First-principles data

Ag2AsOF5 (space group Imm2)
functional: LDA
calculated widest gap near the Fermi level: 1.315 eV
calculated gap between filled and empty levels: 1.315 eV

lutetium disilicate (space group P41212), v_O⁰ center (site 4 of 4), 44-atom cell
functional: HSE06
calculated widest gap near the Fermi level: 4.345 eV
calculated gap between filled and empty levels: 4.345 eV
measured: undoped Lu2Si2O7 (C2/m): optical gap = 7.15 eV (10 K, exciton peak in synchrotron VUV luminescence excitation)

B8N3P4As (space group Pmm2)
functional: SCAN0
calculated widest gap near the Fermi level: 2.163 eV
calculated gap between filled and empty levels: 2.163 eV

indium orthovanadate-V
functional: HISS
calculated widest gap near the Fermi level: 3.889 eV
calculated gap between filled and empty levels: 3.889 eV

aluminum orthoniobate (space group F-43m)
functional: HSE06
calculated widest gap near the Fermi level: 6.588 eV
calculated gap between filled and empty levels: 6.588 eV

melilite-type Sr2MnGe2OS6, Cl_O center, 1 in 4
functional: PBEsol
remark: not the ground state
calculated widest gap near the Fermi level: 0.549 eV
calculated gap between filled and empty levels: 0.000 eV
measured: undoped Sr2MnGe2OS6 (tetragonal, P-421m): band gap = 3.51 eV

AlICl6 (space group P21)
functional: mTASK
calculated widest gap near the Fermi level: 3.261 eV
calculated gap between filled and empty levels: 3.261 eV

Cu2CdSiS4 (space group Pmn21), Sb substituting for Si, 1 in 4
functional: r2SCAN0
remark: doubtful
calculated widest gap near the Fermi level: 1.605 eV
measured: undoped Cu2CdSiS4 (wurtz-stannite, Pmn21): band gap = 2.45 eV (300 K, indirect)

calcium metagermanate perovskite (space group Pnma), B_Ge center, 1 in 8
functional: HSE06
calculated widest gap near the Fermi level: 2.858 eV
calculated gap between filled and empty levels: 2.858 eV
net spin moment of the cell: 1 μB
largest spin moment on one atom: 0.471 μB

LaInO3 (space group P63/mmc), Ba substituting for La, 1 in 6
functional: PBEsol
calculated widest gap near the Fermi level: 2.177 eV
calculated gap between filled and empty levels: 0.000 eV

Se (space group P212121), neutral Se interstitial, 32-atom cell
functional: rVV10
calculated widest gap near the Fermi level: 0.790 eV
calculated gap between filled and empty levels: 0.790 eV
measured: undoped Se (hexagonal, P3121): band gap = 1.77 eV

BaSrGa4O8 (space group Imm2), Pb_Ga center, 1 in 8
functional: GW (G₀W₀@r2SCAN)
remark: doubtful
calculated widest gap near the Fermi level: 2.009 eV

Na5MoNO4 (space group Cmcm), P_N center, 1 in 4
functional: LDA
calculated widest gap near the Fermi level: 2.050 eV
calculated gap between filled and empty levels: 2.050 eV

Sc5InGaN7 (space group R3m), Ti_Sc center (site 3 of 5), 20% Ti
functional: r2SCAN0
calculated widest gap near the Fermi level: 0.720 eV
calculated gap between filled and empty levels: 0.000 eV

LiInP2O7 (space group P21), Mg substituting for Li, 1 in 6
functional: PBEsol+D3(BJ)
calculated widest gap near the Fermi level: 2.888 eV
calculated gap between filled and empty levels: 0.272 eV

BaBi2Al2O7 (space group R32), Cd_Al center, 25% Cd
functional: HSE06
calculated widest gap near the Fermi level: 2.033 eV
calculated gap between filled and empty levels: 1.653 eV
net spin moment of the cell: 1 μB
largest spin moment on one atom: 0.370 μB

Cu2ZnSnS4 (space group I-4), Pd substituting for Zn, 1 in 4
functional: DD-RSH-CAM
calculated widest gap near the Fermi level: 0.648 eV
calculated gap between filled and empty levels: 0.000 eV
largest spin moment on one atom: 0.000 μB

Cd5Hg2ZnS8 (space group P1), Hg_Cd⁰ center (site 3 of 5), 32-atom cell
functional: evGW0@r2SCAN
calculated widest gap near the Fermi level: 1.400 eV
calculated gap between filled and empty levels: 1.400 eV

RbMgBi (space group P4/nmm), neutral Rb vacancy, 24-atom cell
functional: TASK
calculated widest gap near the Fermi level: 2.403 eV
calculated gap between filled and empty levels: 0.000 eV

Hg3AsS4Br (space group P63mc), Au_Hg center, 1 in 12
functional: HSE06
calculated widest gap near the Fermi level: 2.037 eV
calculated gap between filled and empty levels: 0.000 eV
measured: undoped Hg3AsS4Br (P63mc): band gap = 2.43 eV (optical absorption)

orthorhombic SiSe2 (space group Ibam), W substituting for Si, 1 in 16
functional: GW (G₀W₀@r2SCAN)
calculated widest gap near the Fermi level: 1.565 eV
calculated gap between filled and empty levels: 1.424 eV
measured: undoped SiSe2 (phase not stated): band gap = 2.4 eV

Pb2TiSnO6 (space group R3)
functional: r2SCAN+rVV10
calculated widest gap near the Fermi level: 2.767 eV
calculated gap between filled and empty levels: 2.767 eV

Sr2BN2F (space group Pnma)
functional: r2SCANh
calculated widest gap near the Fermi level: 3.712 eV
calculated gap between filled and empty levels: 3.712 eV

AgGa2S3I (space group P1)
functional: AK13
calculated widest gap near the Fermi level: 2.142 eV
calculated gap between filled and empty levels: 2.142 eV

BaAgBiSe3 (space group P21/m)
functional: B1WC
calculated widest gap near the Fermi level: 1.617 eV
calculated gap between filled and empty levels: 1.617 eV

rubidium copper trichloride (space group C2/c)
functional: r2SCAN+D3(BJ)
calculated widest gap near the Fermi level: 3.637 eV
calculated gap between filled and empty levels: 0.819 eV

LaBrI2, 2D sheet
functional: HISS
calculated widest gap near the Fermi level: 3.956 eV
calculated gap between filled and empty levels: 3.956 eV

CsCuCdSe2 (space group Cmme)
functional: HSE06
calculated widest gap near the Fermi level: 2.699 eV
calculated gap between filled and empty levels: 2.699 eV

ScIn3GaN5 (space group R3m)
functional: AM05
calculated widest gap near the Fermi level: 0.497 eV
calculated gap between filled and empty levels: 0.497 eV

zinc blende magnesium selenide (space group F-43m), Rh_Mg center, 1 in 27
functional: r2SCAN
remark: doubtful
calculated widest gap near the Fermi level: 1.224 eV
measured: undoped MgSe (zinc blende, F-43m): band gap = 4.05 eV (300 K)

CaSn2S5 (space group Pmmn), v_Ca⁰ center, 32-atom cell
functional: HSE06+D3(BJ)
calculated widest gap near the Fermi level: 1.323 eV
calculated gap between filled and empty levels: 1.323 eV
net spin moment of the cell: 2 μB
largest spin moment on one atom: 0.357 μB

LiVN2 (space group I-42d), neutral vanadium-on-Li antisite, 40-atom cell
functional: HLE17
calculated widest gap near the Fermi level: 0.445 eV
calculated gap between filled and empty levels: 0.000 eV